First-principles data

[r²SCAN+rVV10] Cu3Au-type Ni3In, under uniaxial strain of +2% in the [110] direction: net moment = 0.23 μB/atom
[GGA-PBEsol] BaAuZn2 (R3m), on the lattice of BaCuZn2: resistivity from phonons at 300 K (in the basal plane) = 22.43 μΩ cm, resistivity from phonons at 300 K (along c) = 93.33 μΩ cm, electron-phonon coupling constant λ = 0.713, electrons' mean free path at 300 K = 4.776 nm
[HSE] tetragonal InPS4 (#82): computed band gap = 3.55 eV; vs measured: band gap 3.44 eV
[r²SCAN] tetragonal Be2CuAlTe4 (#121), pressure: 3 GPa: volume = 23.9 Å³/atom
[LDA] tetragonal Ag2IrNiCu2Al2 (#115): density of states within about 0.2 eV of the Fermi level = 0.360 states/eV per atom
[SevenNet-l3i5 (machine-learned potential)] tetragonal LaHg3Al (#107) (remark: without LO-TO splitting): top optical phonon = 269 cm-1
[GGA-PBEsol] orthorhombic SnPb3C2Ge2 (#25), biaxially strained by -0.8% in the (001) plane (remark: without LO-TO splitting): top optical phonon = 482 cm-1
[GGA-PBEsol] orthorhombic In2Ga4PAs5 (#25), under uniaxial strain of -2.4% in the [001] direction (remark: without LO-TO splitting): top optical phonon = 358 cm-1
[MS2] tetragonal MgCu2GeTe4 (#121), pressure: 6 GPa: volume = 25.4 Å³/atom
[PBEsol+DMFT] trigonal ordered Hf0.5Ti0.5SiC2 (#156): largest lasting moment of a d shell in the paramagnet = 0.013 μB, largest instantaneous moment of a d shell = 1.459 μB
[revTPSS] orthorhombic NbVFe (#74), at the lattice parameters of NbMnFe: density of states within about 0.2 eV of the Fermi level = 1.219 states/eV per atom
[evGW0@r²SCAN] triclinic ordered BaTeSe0.5S0.5 (#1): computed smallest direct gap = 2.269 eV
[HSE] BaB2TiO6 (R-3), on the lattice of BaB2HfO6: computed band gap = 3.92 eV
[GFN1-xTB (tight binding)] In2GaN3 (P-3m1), at 5 GPa: volume = 12.6 Å³/atom
[r²SCAN] tetragonal Mg2SiO4 (#122), pressure: 6 GPa: volume = 10.3 Å³/atom; vs measured: Mg2SiO4 (Pnma) at ambient pressure: volume 10.34 Å³/atom (diffraction)
[HSE] triclinic Cu2InScSe3S (#1): volume = 23.9 Å³/atom
[HISS] tetragonal Rb2MoF4Br2 (#139): hole mass (harmonic mean over directions) = 2.243 m_e, largest spin moment on one atom = 1.238 μB
[SevenNet-0 (machine-learned potential)] YAlO3 (R-3c): volume = 10.4 Å³/atom; vs measured: YAlO3 (P63/mmc): volume 12.34 Å³/atom (diffraction)
[r²SCAN] tetragonal ordered Ba0.5Sr0.5TaO3 (#123), sheared by +1.2% between the [001] and [110] axes: density of states within about 0.2 eV of the Fermi level = 0.244 states/eV per atom, energy relative to the unstrained cell = 0.388 meV/atom, shear stress = 0.788 GPa
[RPA@r²SCAN] In2C3 (C2/m): energy of formation = 0.81 eV/atom
[r²SCAN] V4Mo3W (Fmmm) (remark: without LO-TO splitting): top optical phonon = 307 cm-1
[HSE] n = 3 Ruddlesden–Popper Sr4Ti3O10, biaxially strained by +1.6% in the (110) plane: computed smallest direct gap = 3.578 eV
[r²SCAN] monoclinic CSi4 (#12): bulk modulus = 122 GPa
[SevenNet-l3i5 (machine-learned potential)] cubic Ti3AlC (#221), under uniaxial strain of +2.25% in the [110] direction: energy relative to the unstrained cell = 3.852 meV/atom, uniaxial stress, positive in tension = 3.723 GPa